Simulation summary

PET-OMAD-S+D3(BJ) (machine-learned potential) predicts that MoWS₃Se (#156) ((0001) biaxial strain, ε = -2.25%) has a volume of 16.3 Å³ per atom.
GFN1-xTB (tight binding) gives hexagonal graphite (C) ((0001) biaxial strain, ε = -1.6%) a volume of 8.3 Å³ per atom. Measurements on unstrained C (P63/mmc) find a volume of 8.82 Å³/atom (diffraction).
CHGNet 0.3.0 (machine-learned potential) predicts that ZrN (#194) has a volume of 12.2 Å³ per atom. In the lab, ZrN (Fm-3m) shows a volume of 11.99 Å³/atom (diffraction).
MACE-MPA-0 (machine-learned potential) predicts that Ni5Au7AgSn3 (Amm2) has a volume of 16.7 Å³ per atom.
PET-OMat-S (machine-learned potential) predicts that TaInSr₂O₆ (#87) has a volume of 13.8 Å³ per atom. Experimentally, TaInSr2O6 (I4/m) has a volume of 13.68 Å³/atom (diffraction).
PBEsol predicts that NbVO₄ (#65) ((010) biaxial strain, ε = +1%) has a volume of 10.9 Å³ per atom.
MACE-MPA-0 (machine-learned potential) gives Zr₂HF (#115) (at a pressure of 6 GPa) a volume of 14.2 Å³ per atom.
MACE-MPA-0 (machine-learned potential) gives WZ InAs (at a pressure of 3 GPa) a volume of 28.3 Å³ per atom. In the lab, InAs (F-43m) at ambient pressure shows a volume of 27.79 Å³/atom (diffraction).
r2SCAN gives t-Te ((0001) biaxial strain, ε = +2%) a volume of 37.5 Å³ per atom. Experiment gives unstrained Te (P3221) a volume of 33.77 Å³/atom (diffraction).
Tersoff (force field) predicts that Ge₇Si₉ (#6) ((010) biaxial strain, ε = +1.2%) has a volume of 21.5 Å³ per atom.
PBEsol gives NbMoN2 (P-6m2) (at 7.5 GPa) a volume of 10.0 Å³ per atom.
PBEsol gives Ru₄MoNb₃ (#47) (at a pressure of 10 GPa) a volume of 14.7 Å³ per atom.
r2SCAN gives Ag3NbS4 (P-43m) a volume of 27.6 Å³ per atom.
PBE+D3 gives SnMg₄SiO₈ (#216) a volume of 10.8 Å³ per atom.
PBEsol predicts that WGeSi₂O₈ (#12) has a volume of 9.2 Å³ per atom.
PBE+D3(BJ) predicts that Ga₂PAs (#156) has a volume of 21.7 Å³ per atom.
PBE gives wurtzite AlN (at a pressure of 3 GPa) a volume of 10.5 Å³ per atom. Experimentally, AlN (P63mc) at ambient pressure has a volume of 10.43 Å³/atom (diffraction).
r2SCAN predicts that rhombohedral GeSe (R3m) (remark: doubtful: it relaxed to a cell whose proportions differ from the given one's by over 8%) has a volume of 23.7 Å³ per atom. In the lab, GeSe (Pnma) shows a volume of 22.57 Å³/atom (diffraction).
PBEsol gives B5Al3N8 (P3m1) a volume of 7.6 Å³ per atom.
EAM (force field) predicts that face-centered cubic Ag (at a pressure of 5 GPa) has a volume of 16.4 Å³ per atom. Experimentally, Ag (Fm-3m) at ambient pressure has a volume of 16.87 Å³/atom (diffraction).
PET-OMat-S (machine-learned potential) gives Cu₅FBr₄ (#139) (at a pressure of 3 GPa) a volume of 18.1 Å³ per atom.
PBEsol gives Al₂CaSi₂ (#99) a volume of 23.4 Å³ per atom. Measurements on Al2CaSi2 (P-3m1) find a volume of 21.11 Å³/atom (diffraction).
PBEsol+D3(BJ) gives β-PbO₂ a volume of 13.8 Å³ per atom. Experiment gives it a volume of 13.88 Å³/atom (diffraction).
PBEsol gives In₂AsSb (#156) a volume of 31.1 Å³ per atom.